Computed values

Task: estimate the AMSET (on r2SCAN's bands) result for As1 Rh1 Sb1 in P21/c, no. 14.
Answer: mobility of electrons in the cell 467.1 cm²/(V s) and mobility of holes in the cell 328.9 cm²/(V s)

Q: What does DFT-r2SCAN give for calcium zinc nitride (Ca2ZnN) in Cmcm, no. 63?
A: The net magnetic moment is 0.00 μB per atom.

Task: estimate the DFT-r2SCAN result for skutterudite CeFe4P12.
Answer: bulk modulus 169 GPa
Experiment gives it a bulk modulus of 162 GPa (filled skutterudite, high-pressure X-ray diffraction).

Task: estimate the DFT-r2SCAN result for Ti2GeSi in P21/m.
Answer: volume 15.3 Å³ per atom

Q: What does DFT-r2SCAN give for the (100) facet of cadmium zinc manganese telluride (CdZnMnTe3) in Imm2, no. 44?
A: The surface energy is 0.33 J/m².

Q: What does DFT-r2SCAN give for the (10-11) facet of Cu-Zr-Sn compound Cu2ZrSn in P63/mmc, no. 194?
A: The work function is 4.09 eV.

Task: estimate the r2SCANh result for Li2MnWO6 in R3.
Answer: net magnetic moment 0.00 μB per atom

Task: estimate the r2SCANh result for hafnium molybdenum antimonide (HfMoSb4) in Cm, no. 8.
Answer: formation energy -0.27 eV per atom

Q: What does r2SCAN+rVV10 give for Ba4Ti3O10 in I4/mmm?
A: The density is 6.09 g/cm³, the energy above competing phases is 2 meV/atom and the cohesive energy is 6.50 eV/atom.

Task: estimate the DFT-r2SCAN result for the (102) facet of Sc-Ni-Ga compound ScNiGa5 in P4/mmm, no. 123 (treated as non-magnetic).
Answer: surface energy 1.07 J/m²

Q: What does DFT-HSE06 give for calcium magnesium nitride (CaMg2N2) in P-3m1, no. 164?
A: The computed band gap is 3.25 eV.
In experiments on it, the band gap is 3.25 eV (powder, optical reflectance).

Task: estimate the DFT-r2SCAN result for the (121) facet of yttrium silicide (Y3Si) in Pnma, no. 62.
Answer: surface energy 1.19 J/m²

Task: estimate the DFT-r2SCAN result for the (123) facet of iron cobalt germanide (Fe5Co6Ge) in Immm, no. 71.
Answer: surface energy 2.44 J/m²

Task: estimate the HSE06+D3 result for Cd1 Cu2 S1 Se3 Sn1 in Cm, no. 8.
Answer: net magnetic moment 0.00 μB per atom

Task: estimate the r2SCAN+rVV10 result for Sc2GeTe4 in C2/m.
Answer: bulk modulus 43 GPa

Task: estimate the DFT-r2SCAN result for lithium iron fluoride (LiFeF3) in Cmc21, no. 36.
Answer: net magnetic moment 0.00 μB per atom